Simulation summary

Compound & Space group & System & Theory & Remark & Result & experiment \\
\hline
Ti2Co & I4/mcm & - & HSE06 & - & lowest optical phonon at the zone centre (negative if imaginary) 147.6 cm⁻¹ & - \\
TaCr2Mn & F-43m & -1.2% biaxial strain in the (111) plane & r2SCAN & - & volume 12.6 Å³ per atom & - \\
Rb2FeRuO6 & R3m & - & TPSS & - & density of states within about 0.4 eV of the Fermi level 0.255 states/eV per atom; spin polarisation near the Fermi level -15.01 %; largest spin moment on one atom 1.353 μB & - \\
SrLa$_2$Ga$_3$ & P4/mmm, tetragonal & - & r2SCAN & - & density 5.750 g/cm³; mean distance to the nearest neighbour 3.264 Å; lattice constant a 3.815 Å; lattice constant c 11.40 Å; mean distance from the Sr site to its 8 nearest neighbours 3.376 Å & - \\
CdZn$_6$S$_7$ & R3m, rhombohedral & [11$\bar{2}$0]–[0001] shear strain: +1.8% & r2SCAN+rVV10 & - & computed band gap 2.05 eV & - \\
Ga$_2$AlBN$_4$ & P$\bar{4}$2m, tetragonal & biaxial ε$_∥$ = -0.75%, (001) plane & r2SCAN & - & volume 9.5 Å³ per atom & - \\
MgLa$_2$Y & P4mm, tetragonal & biaxial ε$_∥$ = -0.8%, (001) plane & SCAN & - & volume 32.3 Å³ per atom & - \\
Al$_3$PAsSb & P3m1, trigonal & biaxial ε$_∥$ = +1.6%, (11$\bar{2}$0) plane & M11-L & - & computed band gap 1.21 eV & - \\
Y$_2$Si$_2$CN$_6$ & Immm, orthorhombic & - & vdW-DF-C09 & doubtful: the gap is so narrow that the bands may be inverted & hole mass (harmonic mean over directions) 0.663 m_e & - \\
2H-SiC & P6$_3$mc, hexagonal & +0.8% [1$\bar{1}$00] uniaxial strain & r2SCAN & - & lattice constant a 3.092 Å; lattice constant c 5.044 Å; density 3.204 g/cm³; mean distance to the nearest neighbour 1.885 Å; shortest distance from C to its first shell of neighbours 1.885 Å; longest distance from C to its first shell of neighbours 1.897 Å & unstrained SiC (2H wurtzite, P63mc): density = 3.2 g/cm³ (single crystal, X-ray density, X-ray diffraction); unstrained SiC (α, hexagonal, P63mc): a = 3.082, c = 5.039 Å \\
cubic BP & - & - & PBEsol & - & volume 11.6 Å³ per atom & volume = 11.68 Å³/atom (diffraction) \\
In2SnTe4S & P1 & - & PBEsol & - & mean distance from Te to its 2 nearest neighbours 2.812 Å & - \\
Cd3N2 & P-3m1 & - & optB88-vdW & - & density of states within about 0.2 eV of the Fermi level 0.107 states/eV per atom & - \\
BaMgGe & P4/nmm & - & LAK & - & density of states within about 0.2 eV of the Fermi level 0.080 states/eV per atom & - \\
Zn$_2$HfO$_4$ & Pbam, orthorhombic & - & PBEsol & without LO-TO splitting & highest zone-center phonon frequency 684 cm⁻¹ & - \\
TmBi$_2$S$_4$Br & P4/mmm, tetragonal & - & HSE06 & - & volume 26.5 Å³ per atom & - \\
LiBaSrO$_6$I & R3, rhombohedral & - & PBEsol & - & lowest optical phonon at the zone centre (negative if imaginary) 10.59 cm⁻¹; mean electronic relative permittivity 3.802; long-wavelength refractive index (mean over directions) 1.950; birefringence (extraordinary less ordinary index) -0.001 & - \\
LiHgSBr & P3m1, trigonal & - & r2SCAN & - & mean electron effective mass 0.10 electron masses & - \\
SrLa2O4 & C2/m & - & rVV10 & - & computed band gap 1.87 eV & - \\
Sr$_2$CaZr$_3$N$_6$ & C2/m, monoclinic & - & PET-OMat-S (machine-learned potential) & - & transverse speed of sound in a polycrystal 4.414 km/s; elastic Debye temperature 597.8 K & - \\
Zn$_5$NiO$_6$ & C2/m, monoclinic & - & HSE06 & - & net magnetic moment 0.17 μB per atom & - \\
CaMo$_2$O$_4$ & I4$_1$/amd, tetragonal & - & LAK & doubtful: it includes the strain energy of another functional's geometry & formation energy -2.34 eV per atom & - \\
double perovskite MgLa$_2$GeO$_6$ & - & - & HSE06 & - & volume 11.7 Å³ per atom & - \\
Zr2Ge & I4/mcm & - & HISS & - & computed band gap 0.00 eV & - \\
BiSbSe$_3$ & Pmn2$_1$, orthorhombic & - & BEEF-vdW & - & volume 31.1 Å³ per atom & - \\
Zn$_3$Ge & Pm$\bar{3}$m, cubic & constrained to the Cu$_3$Ge lattice & rev-vdW-DF2 & - & density of states within about 0.2 eV of the Fermi level 0.292 states/eV per atom; mean Fermi velocity 13.53 10⁵ m/s & - \\
InGa$_3$P$_3$Sb & R3m, rhombohedral & biaxial ε$_∥$ = +0.5%, (0001) plane & PBEsol & without LO-TO splitting & highest zone-center phonon frequency 356 cm⁻¹ & - \\
PdNiSi$_2$ & Pmn2$_1$, orthorhombic & - & HSE06 & - & density of states within about 0.2 eV of the Fermi level 0.203 states/eV per atom & - \\
TiTaGe$_2$ & Pmmm, orthorhombic & - & AM05 & - & computed band gap 0.00 eV & - \\
In$_6$PBi$_4$Sb & P3m1, trigonal & - & LAK & - & volume 38.5 Å³ per atom & - \\
W2CSi & Pmm2 & - & PBEsol & - & lowest optical phonon at the zone centre (negative if imaginary) 106.6 cm⁻¹ & - \\
Mg$_3$AgCu$_2$ & P4/mmm, tetragonal & - & AM05 & - & density of states within about 0.2 eV of the Fermi level 0.305 states/eV per atom & - \\